First-principles data

We ran PBE on GePb2 (space group P-3m1) and found that its formation enthalpy is 0.3 eV per atom.

We ran PET-MAD-S 1.6 (machine-learned potential) on GaB2N3 (space group Cmcm) (remark: doubtful: it includes the strain energy of another functional's geometry) and found that its formation enthalpy is -0.8 eV per atom.

When Al4PAs2Sb (space group Pmm2) is calculated with PBE, the formation enthalpy is -0.4 eV per atom.

When Co4SiGe (space group P-6m2) is calculated with PET-OMat-S (machine-learned potential), the formation enthalpy is -0.2 eV per atom.

We ran PBE on CaSrSTe (space group R3m) and found that its formation enthalpy is -1.9 eV per atom.

When MgZnSc4O8 (space group F-43m) is calculated with r2SCAN, the formation enthalpy is -3.4 eV per atom.

We ran PBEsol on Al4AsPS3 (space group P-6m2) and found that its formation enthalpy is -0.5 eV per atom.

When In2Sb2S3Te3 (space group Cm) is calculated with PBE+D3(BJ), the formation enthalpy is -0.3 eV per atom.

We ran rev-vdW-DF2 on W2SeTe3 (space group P3m1) (remark: doubtful: it includes the strain energy of another functional's geometry) and found that its formation enthalpy is -0.1 eV per atom.

We ran AM05 on Hg5S3Se2 (space group R3m) (remark: doubtful: it includes the strain energy of another functional's geometry) and found that its formation enthalpy is -0.2 eV per atom.

When NbTa3Se10 (space group Cm) is calculated with SCAN (remark: doubtful: it includes the strain energy of another functional's geometry), the formation enthalpy is -0.4 eV per atom.

We ran PBE+D3(BJ) on In8Te3Se3S2 (space group P3m1) and found that its formation enthalpy is -0.4 eV per atom.

When Cd7S2Se5 (space group Immm) (ordered, space group Immm, 48% unlike pairs) is calculated with RPBE, the formation enthalpy is -0.5 eV per atom.

We ran r2SCAN on Cu3AsSe2S2 (space group Cmm2) and found that its formation enthalpy is -0.1 eV per atom.

When ZnN2H4Te (space group P21) is calculated with PBEsol, the formation enthalpy is -0.3 eV per atom.

We ran PBE+D3(BJ) on PtZrAs2Cl2 (space group P2/m) and found that its formation enthalpy is -0.5 eV per atom.

We ran PBEsol on SnTiCa2O6 (space group P4/mmm) and found that its formation enthalpy is -2.7 eV per atom.

When AlGaN2 (space group Cm) is calculated with PBE (remark: doubtful: it includes the strain energy of another functional's geometry), the formation enthalpy is -1.0 eV per atom.

When SnCdGe2O7 (space group C2) is calculated with MACE-MPA-0 (machine-learned potential), the formation enthalpy is -1.7 eV per atom.

When SnZnLa2O6 (space group P4/mmm) is calculated with MACE-MPA-0 (machine-learned potential), the formation enthalpy is -2.5 eV per atom.

When Ca4LaCo5 (space group P21/m) is calculated with PBE, the formation enthalpy is 0.1 eV per atom.

When Hf5O4N (space group R-3m) is calculated with PBEsol, the formation enthalpy is -2.2 eV per atom.

Measurements on MgTiO3 (R-3) find a formation enthalpy of -1570 kJ/mol (298 K, Kubaschewski's thermochemical tables). We ran SevenNet-0 (machine-learned potential) on MgTiO3 (space group C2/c) and found that its formation enthalpy is -2.9 eV per atom.

When PbMg2Si (space group P63/mmc) is calculated with MACE-MPA-0 (machine-learned potential), the formation enthalpy is 0.4 eV per atom.